Calculated properties

crystal	symmetry	system	theory	remark	result	measured
BaPd2In3	P6/mmm	-	r²SCAN	-	E_form -0.60 eV per atom	-
CaMg₁₂	I4/mmm	-	r²SCAN	-	shear modulus μ 25 GPa; Young's modulus of elasticity 60 GPa	-
CaGa₂Se₄ (calcium selenogallate)	Fddd	(001) face	r²SCAN	-	surface energy γ 0.40 J/m²	-
InAl₂N₃	Cmc2₁	-	LDA	-	E_form -1.18 eV per atom	-
Lu₇Y₈MnO₁₆(O₂)₈	P1	-	r²SCAN	-	compression modulus 146 GPa	-
NaY(SeO₄)₂	I4̄	-	r2SCAN, of the electrons alone, at long wavelengths	-	index of refraction (n) 1.799; birefringence magnitude 0.029	-
Ag₁₆Ga₈AlB₇Se₃₂	I4̄	-	HSE06	-	E_form -0.40 eV per atom	-
Pt₁₅GeB₁₆	Cm	-	r²SCAN	-	atomic volume 11.7 Å³/atom	-
CeRuAl (011)	Pnma	-	r²SCAN	-	surface energy γ 1.39 J/m²	-
Mg₃GaN	Pm3̄m	-	HSE06	-	theoretical density 3.34 g/cm³; energy relative to competing phases 111 meV/atom	-
FePd₆Bi (331)	Fm3̄m	-	r²SCAN	-	surface energy γ 1.41 J/m²	-
LaZn2PN4	I-42m	-	HSE06	-	calculated direct band gap 3.76 eV; calculated energy gap including spin-orbit interaction 3.21 eV	-
KBaMg₂Si₂	P4mm	-	r²SCAN	-	atomic volume 28.1 Å³/atom	-
Zr₂Al₃C₄ (0001)	P6₃/mmc	-	r²SCAN	on the Al side of (0001), next to Al and C	r2SCAN N₂* dissociation barrier 1.73 eV; r2SCAN activation energy for N₂ dissociation from the gas phase 1.64 eV; r2SCAN saddle-point energy for N₂ dissociation 1.636 eV	-
BaCoSi₂	Cmcm	-	r²SCAN	-	theoretical density 5.01 g/cm³; energy relative to competing phases 295 meV/atom; cohesive energy per atom 4.24 eV per atom; density of states at the Fermi energy 0.45 per eV per atom	-
Ni₃TeO₆ (nickel orthotellurate)	R3	-	r2SCAN+U	-	maximum on-site magnetic moment 1.70 μ_B; magnetic polarization J 0.00 T; magnetic energy difference ΔE = E_other − EFM (lowest-energy other order) -10.6 meV per magnetic atom	ordered moment 1.93 μB (for Ni, taken as equal on the three Ni sites, at 1.5 K, by neutron diffraction, on a powder)
Ho₂NiSb₄	P4̄m2	-	r2SCAN+rVV10	-	shear modulus μ 40 GPa; Young's modulus of elasticity 103 GPa	-
Mg3Sb2	P-3m1	-	r2SCAN+rVV10	-	compression modulus 47 GPa	bulk modulus 36.4 GPa (resonant ultrasound spectroscopy)
AuCu3-type ScGa₃ (111)	-	-	r²SCAN	-	H₂O adsorption energy ΔE_ads in the molecular state from r2SCAN -0.73 eV	-
HfZr₃ (0001)	P6/mmm	-	r²SCAN	-	surface energy γ 2.06 J/m²	-
TiCrAs2	P-3m1	-	r²SCAN	the magnetic order is undecided	maximum on-site magnetic moment 2.90 μ_B; magnetic polarization J 0.00 T; magnitude of the spin polarization at the Fermi level 0.00 %; magnetic energy difference ΔE = E_other − EFM (lowest-energy other order) -6 meV per magnetic atom	-
α-gallium phosphate (011̄2)	-	-	r2SCAN+rVV10	-	semilocal electron affinity χ = E_vac − EC 3.10 eV; depth of the valence band maximum below the vacuum level in semilocal DFT 8.46 eV	-
InAsO3	Pnma	-	r²SCAN	-	electronic dielectric permittivity εel (r2SCAN meta-GGA) 4.68	-
Mn₄Co₃ (32̄1̄2)	R3̄	-	r²SCAN	-	meta-GGA (r2SCAN) adsorption energy for *O -1.21 eV; meta-GGA (r2SCAN) adsorption energy for *N -1.11 eV; r2SCAN-calculated ΔΔE_ads(N − O) 0.099 eV	-
NbZnAl2	P4/mmm	-	r²SCAN	-	E_form -0.34 eV per atom	-
CaAl₁₂ (110)	I4/mmm	-	r²SCAN	-	surface energy γ 0.91 J/m²	-
SrScPt	P4/nmm	-	r2SCAN+rVV10	-	net magnetic moment μ 0.00 μ_B/atom	-
vacancy-ordered double perovskite rubidium hexabromostannate	-	-	r2SCAN with spin-orbit coupling	-	coefficient of the k-linear term in the conduction-band-edge spin splitting calculated with r2SCAN 0.00 eV Å; Rashba character of the spin texture around the conduction band minimum in r²SCAN 0.00 %; valley splitting energy at the top of the valence band with the r2SCAN meta-GGA 0.000 meV	-
ZnPt₇(SO₄)₈	P1̄	-	HSE06	-	atomic volume 15.1 Å³/atom	-
NaPrSe₂	R3̄m	interstitial nickel (Niᵢ)	r2SCAN+rVV10	4f moments left out	Ni binding energy (one added atom) -1.44 eV; ΔV_rel(Ni_i) 6.6 Å³; total magnetic moment of the cell with one extra Ni atom relative to the pristine cell 0.00 μ_B	-
LiCd2GaS4	I-42m	neutral Cd vacancy	r2SCAN+rVV10	-	net magnetic moment of the vacancy supercell relative to the pristine supercell 0.00 μ_B	-
Cu₈NiGa₇O₁₆	P1	-	r²SCAN	-	shear modulus μ 36 GPa; Young's modulus of elasticity 96 GPa	-